DFT results

| Compound | Symmetry | System | Functional | Remark | Result | experiment |
|---|---|---|---|---|---|---|
| MoSe2 | - | sheet, +1% biaxial strain in its plane | DFT (PBEsol) | - | ionization energy 5.4 eV | - |
| CoNaCs<sub>2</sub>F<sub>6</sub> | No. 166 | -0.5% (0001) biaxial strain | DFT (PBEsol) | - | lattice constant a 6.184 Å; lattice constant c 30.25 Å; density 4.591 g/cm³; mean distance to the nearest neighbour 2.197 Å; shortest distance from F to its first shell of neighbours 1.928 Å; longest distance from F to its first shell of neighbours 1.934 Å | unstrained CoNaCs2F6 (R-3m): a = 6.23, c = 30.32 Å (powder, X-ray diffraction) |
| Ti<sub>3</sub>ZrO<sub>8</sub> | No. 71 | +1% (001) biaxial strain | DFT (PBEsol) | - | hole mass (harmonic mean over directions) 2.290 m_e; energy relative to the unstrained cell 3.782 meV/atom; mean in-plane stress, positive in tension 5.846 GPa | - |
| Ga<sub>2</sub>Tl<sub>2</sub>SSe<sub>3</sub> | - | 2D sheet | HSE06 hybrid DFT | doubtful | electron affinity 5.1 eV | - |
| wurtzite beryllium sulfide | - | 20 GPa | DFT (PBE) | without LO-TO splitting | top optical phonon 720 cm-1 | - |
| thallium lead iodide | No. 221 | - | PBE+D3 | - | mean electron mass 0.14 m_e | - |
| InScN<sub>2</sub> | No. 166 | +0.5% (0001) biaxial strain | DFT (PBE) | - | lowest optical phonon at the zone centre (negative if imaginary) 96.02 cm⁻¹; mean electronic relative permittivity 10.03; long-wavelength refractive index (mean over directions) 3.167 | - |
| AgCuI2 | - | sheet | DFT-LDA | - | electron affinity 3.1 eV | - |